Computed values

GaN (#166); PBEsol; mean atomic volume 11.9 Å³ per atom; vs experiment: GaN (P63mc): volume 11.52 Å³/atom (diffraction)
TaPtSe4 (#10), P = 2 GPa; PBE+D3(BJ); mean atomic volume 20.8 Å³ per atom
α′-Ag3In; SCAN; mean atomic volume 18.1 Å³ per atom; vs experiment: volume 17.79 Å³/atom (diffraction)
Sn2CdO3 (#67); rev-vdW-DF2; mean atomic volume 17.7 Å³ per atom
BiCuSeO (#129); PET-OMat-S+D3(BJ) (machine-learned potential); mean atomic volume 16.9 Å³ per atom
CuAu-I ordered In0.5Ga0.5As (#115); r2SCAN; mean atomic volume 25.5 Å³ per atom
BaSrHfZrO6 (F-43m); PBEsol; mean atomic volume 14.2 Å³ per atom
Sc2O3 (#164), uniaxial strain ∥ [11-20]: +3.6%; rigid-ion Morse (force field) (remark: doubtful: it relaxed to a cell whose proportions differ from the given one's by over 8%); mean atomic volume 11.9 Å³ per atom; vs experiment: unstrained Sc2O3 (Ia-3): volume 11.80 Å³/atom (diffraction)